Computed values

Calculations on ZrWMo2N4 (P-3m1, No. 164) with RPBE (remark: doubtful: it includes the strain energy of another functional's geometry) yield a formation enthalpy of -0.38 eV atom⁻¹.
Calculations on InAlNSb (P3m1, No. 156) with PET-OMat-S (machine-learned potential) yield a mean atomic volume of 22.2 Å³/atom.
Calculations on a 2D sheet of TiSnS2Se2 (same cell size and shape as TiReS2Se2) with PBEsol yield a density of electronic states g(E) within roughly 0.2 eV on either side of the Fermi level of 0.487 states/eV per atom.
Calculations on delafossite CuTaN2 (R-3m) with PBE yield a formation enthalpy of -0.55 eV atom⁻¹.
Calculations on H3Cu2O3Cl (R-3m, No. 166) with SevenNet-l3i5 (machine-learned potential) yield a formation enthalpy of -0.76 eV atom⁻¹. In experiments on Cu4Cl2(OH)6 (atacamite, Pnma), the formation enthalpy is -396.2 kcal/mol.
Calculations on ordered Nb0.5Ta0.5MoS4 (P-6m2, No. 187) with r2SCAN+D3(BJ) yield an a-axis lattice constant of 3.249 Å, a unit-cell edge length c of 24.46 Å, a volumetric mass density of 5.362 g/cm^3, an average nearest-neighbour interatomic distance of 2.434 Å, a minimum first-shell distance around S of 2.418 Å and a d_max from S to its first coordination shell of 2.451 Å.
Calculations on AuO2 (Cmcm, No. 63) with rVV10 yield an a-axis lattice constant of 3.082 Å, a volumetric mass density of 9.235 g/cm^3, an average nearest-neighbour interatomic distance of 2.012 Å and a minimum Au–neighbor distance d_min of 2.010 Å.
With PBE, we obtain for ordered Zn0.5Cd0.5Ga2O4 (F-43m, No. 216) a mean atomic volume of 11.5 Å³/atom.
With PBEsol, we obtain for Zn3Sc2O6 (R3m, No. 160) (same cell size and shape as Zn3In2O6) a computed VBM–CBM gap of 1.85 eV.
With MACE-MPA-0 (machine-learned potential), we obtain for Au4SrP2 (R-3m) (remark: without LO-TO splitting) a highest phonon wavenumber at q = 0 (without LO–TO splitting) of 159 cm⁻¹.
Calculations on RhCu (P-6m2) with PBEsol (remark: doubtful: differences from other cells or methods may come from unequal k-meshes, smearings or other settings) yield a density of electronic states g(E) within roughly 0.2 eV on either side of the Fermi level of 1.554 states/eV per atom, an average Fermi velocity of 2.514 10⁵ m/s and a largest atomic spin magnetic moment of 0.000 μB.
Calculations on ordered Ta0.5Nb0.5Ru (P4/mmm, No. 123) with PET-OMat-S (machine-learned potential) (remark: without LO-TO splitting) yield a highest phonon wavenumber at q = 0 (without LO–TO splitting) of 195 cm⁻¹.
With MACE-MPA-0+D3(BJ) (machine-learned potential), we obtain for Ga6AsN5 (P31m, No. 157) (+2.4% biaxial (0001) strain at constant perpendicular cell length) a strain energy E_s of 12.92 meV atom⁻¹ and an average in-plane stress (σ_xx + σ_yy)/2 (tensile > 0) of 6.198 GPa.
With PBE, we obtain for a 2D sheet of PtSe2 a CBM depth below vacuum of 4.38 eV.
Calculations on BaSr2Ru3O9 (P4/mmm, No. 123) (+1.6% biaxial (100) strain at constant perpendicular cell length) with PBEsol yield an average nearest-neighbour interatomic distance of 2.139 Å, a minimum first-shell distance around Ru of 1.965 Å and a d_max from Ru to its first coordination shell of 2.034 Å.
Calculations on InN (-3.6% biaxial (11-20) strain at constant perpendicular cell length) with MACE-MPA-0 (machine-learned potential) yield a strain energy E_s of 36.34 meV atom⁻¹ and an average in-plane stress (σ_xx + σ_yy)/2 (tensile > 0) of -10.81 GPa.
With PBE, we obtain for Ru2IrCuAl4 (Pmmm, No. 47) (+1.5% equibiaxial strain in (100)) a d_max from Cu to its first coordination shell of 3.011 Å and a (100) out-of-plane strain of -1.156 %.
With LDA, we obtain for 2H-CuGaO2 (P63/mmc, No. 194) a mean atomic volume of 10.6 Å³/atom. As measured, CuGaO2 (R-3m) has a volume of 11.32 Å³/atom (diffraction).
With r²SCAN, we obtain for Nb2Ru4CuAl3 (Amm2, No. 38) (+1.6% equibiaxial strain in (010)) a density of electronic states g(E) within roughly 0.2 eV on either side of the Fermi level of 0.458 states/eV per atom, a strain energy E_s of 6.996 meV atom⁻¹ and an average in-plane stress (σ_xx + σ_yy)/2 (tensile > 0) of 4.861 GPa.
Calculations on RuAg (R-3m) with PBE (remark: doubtful) yield a net spin moment of 0.44 μB per atom.
With PET-OMat-S (machine-learned potential), we obtain for hexagonal TaB2 a mean atomic volume of 9.2 Å³/atom. As measured, it has a volume of 8.93 Å³/atom (diffraction).
With MACE-MPA-0 (machine-learned potential), we obtain for Nb3WSi8 (Immm, No. 71) (remark: without LO-TO splitting) a highest phonon wavenumber at q = 0 (without LO–TO splitting) of 376 cm⁻¹.
With PBEsol, we obtain for Ta5VN6 (P-6, No. 174) a density of electronic states g(E) within roughly 0.4 eV on either side of the Fermi level of 0.183 states/eV per atom.
Calculations on zincblende CdS with MACE-MPA-0 (machine-learned potential) (remark: doubtful: it includes the strain energy of another functional's geometry) yield an energy difference ΔE with respect to the wurtzite phase of 4.17 meV atom⁻¹.
Calculations on SiC (P-6m2, No. 187) (+3.6% biaxial (0001) strain at constant perpendicular cell length) with r2SCAN+rVV10 (remark: doubtful) yield a reciprocal of the direction-averaged inverse hole effective mass of 0.735 mₑ. In experiments on unstrained SiC (alpha, wurtzite, P63mc), the hole mass is 1 m_e (300 K).
With PBE, we obtain for TaCrN2 (Pmm2, No. 25) (same cell size and shape as TaWN2) a net spin moment of 0.21 μB per atom.
With PET-OMAD-S+D3(BJ) (machine-learned potential), we obtain for ordered Mg0.75Zn0.25S (Pm-3m, No. 221) (-0.75% equibiaxial strain in (001)) (remark: without LO-TO splitting) a highest phonon wavenumber at q = 0 (without LO–TO splitting) of 351 cm⁻¹.
With r²SCAN, we obtain for Hf2NbTi3C6 (C2/m) a density of electronic states g(E) within roughly 0.4 eV on either side of the Fermi level of 0.184 states/eV per atom.
With LDA (VWN), we obtain for Al3AsSb2 (P3m1, No. 156) (+3% equibiaxial strain in (11-20)) (remark: doubtful: it includes the strain energy of another functional's geometry) a strain energy E_s of 40.45 meV atom⁻¹.
Calculations on a 2D sheet of FeCrO4 (-3% in-plane uniaxial strain perpendicular to the shortest lattice vector) with PBE yield a net spin moment of 0.73 μB per atom.
With WC, we obtain for MgMn2O4 (Fddd, No. 70) an average electron effective mass of 0.98 mₑ.
Calculations on ScInGa2O6 (R3, No. 146) (-1.5% equibiaxial strain in (0001)) with PET-OMAD-S (machine-learned potential) yield a strain energy E_s of 5.814 meV atom⁻¹ and an average in-plane stress (σ_xx + σ_yy)/2 (tensile > 0) of -5.841 GPa.